At the PBE0@PBE level, layered LiNbO2 (+3% biaxial strain in the (0001) plane) shows a theoretical Eg (direct) of 2.900 eV.
According to PET-OMAD-S (machine-learned potential), orthorhombic VCoSi (space group Pnma) (-1.5% biaxial strain in the (001) plane) has an E_strain of 6.433 meV/atom and a half-trace of the in-plane stress tensor (compression negative) of -6.005 GPa.
At the SevenNet-l3i5 (machine-learned potential) level, hexagonal Ir6PbGe (space group P-6m2) shows a softest optical mode frequency at q = 0 (negative if unstable) of -42.31 cm⁻¹.
At the DFT-PBEsol level, a sheet of HfSSe shows a mean 2D Young's modulus of 75.69 N/m.
At the HSEsol level, orthorhombic VNCl (space group Cmmm) (at 6 GPa) shows a theoretical band gap of 0.0 eV.
According to DFT-PBE, Ga3P2As (space group F222) has a V/N of 22 Å³/atom.
At the DFT-PBEsol level, rhombohedral ordered AlAs0.2Sb0.8 (space group R3m) (+1% biaxial strain in the (0001) plane) shows an E_strain of 1.984 meV/atom and a half-trace of the in-plane stress tensor (compression negative) of 1.152 GPa.
According to GFN1-xTB (tight binding), monoclinic Sn5Ge (space group Cm) (+3.6% biaxial strain in the (010) plane) has a V/N of 33 Å³/atom.
According to SevenNet-0 (machine-learned potential), monoclinic ordered TiGe0.5Si0.5O4 (space group C2/m) has a softest optical mode frequency at q = 0 (negative if unstable) of 88.81 cm⁻¹.
According to PBEsol+D3(BJ), wurtzite ZnS (space group P63mc) (-1.5% biaxial strain in the (0001) plane) has an E_strain of 4.902 meV/atom and a half-trace of the in-plane stress tensor (compression negative) of -2.546 GPa.
According to DFT-r2SCAN, orthorhombic GaAl5Sb6 (space group Pmm2) (remark: without LO-TO splitting) has a top zone-centre optical mode of 337 cm⁻¹.
At the DFT-PBE level, LaFe2P2 (space group I4/mmm) (-0.8% biaxial strain in the (001) plane) shows a V/N of 16 Å³/atom.
According to PW91, a sheet of HfBiCl has a N(E) within ~0.2 eV of EF of 0.596 states/eV per atom.
According to CHGNet 0.3.0 (machine-learned potential), monoclinic FeZnSSe (space group Cm) has a V/N of 22 Å³/atom.
At the DFT-PBEsol level, tetragonal Cs2AgTlCl6 (space group P4/mmm) (remark: doubtful) shows a c lattice constant of 10.55 angstrom.
Experimentally, PtGe (Pnma) at ambient pressure has a volume of 16.08 Å³/atom (diffraction). At the DFT-PBEsol level, cubic PtGe (space group F-43m) (at 4 GPa) shows a V/N of 21 Å³/atom.
According to r²SCAN+rVV10, HfNb2MoN4 (space group P2/m) has a N(E) within ~0.2 eV of EF of 0.247 states/eV per atom.
At the DFT-PBEsol level, rhombohedral MnSnO3 (space group R3c) (-1.5% biaxial strain in the (0001) plane) shows a strain perpendicular to the (0001) plane of 1.731 %.
According to PET-OMat-S (machine-learned potential), orthorhombic ordered Sn0.25Ge0.75S0.25Se0.75 (space group Pmm2) (+1.5% uniaxial strain along [001]) has a V/N of 24 Å³/atom.
According to DFT-PBE, cubic Y4PSe3 (space group Pm-3m) has a ΔEf of -1.8 eV per atom.
According to DFT-r2SCAN, HfWO4 (space group Pc) has a V/N of 11 Å³/atom.
According to DFT (LDA), PSbO4 (space group Cmmm) has a ΔEf of -1.7 eV per atom.
According to DFT-PBE, tetragonal In2GaAs3 (space group I-4m2) has a ΔEf of -0.3 eV per atom.
In experiments on CdS (P63mc), the electronic permittivity is 5.31 (wurtzite). At the DFT-PBE level, wurtzite CdS (space group P63mc) (remark: doubtful) shows an average high-frequency dielectric constant of 6.168.
According to DFT-PBEsol, rhombohedral Hf2CO (space group R-3m) has a V/N of 12 Å³/atom.
According to DFT-PBE, cubic Li3Zn (space group Fm-3m) has a N(E) within ~0.2 eV of EF of 0.450 states/eV per atom, an average vF of 7.520 10⁵ m/s, a GH of 8.88 GPa, an E_Hill of 23.74 GPa, a C11 of 26.85 GPa and a C12 of 22.82 GPa.
At the rev-vdW-DF2 level, MgSc (space group Pm-3m) shows a V/N of 23 Å³/atom.
According to DFT-PBEsol, monoclinic WTi3Si4 (space group Pm) (-1% uniaxial strain along [100]) has a V/N of 14 Å³/atom.
As measured, unstrained GaP (zinc blende, F-43m) has a highest zone-centre phonon of 367 cm⁻¹ (Raman spectroscopy). According to GFN1-xTB (tight binding), zinc-blende GaP (space group F-43m) (+2% biaxial strain in the (110) plane) (remark: without LO-TO splitting) has a top zone-centre optical mode of 295 cm⁻¹.
According to DFT-PBE, DyPdBi (space group F-43m) (remark: not the ground state) has a magnetic moment per atom of 1.6 Bohr magnetons per atom.
At the DFT-r2SCAN level, hexagonal LuAuGe (space group P63mc) (remark: doubtful) shows a N(E) within ~0.2 eV of EF of 0.107 states/eV per atom.
According to DFT-PBE, orthorhombic Hf2CoNi2Si4 (space group Imm2) (at 6 GPa) has a N(E) within ~0.2 eV of EF of 0.461 states/eV per atom.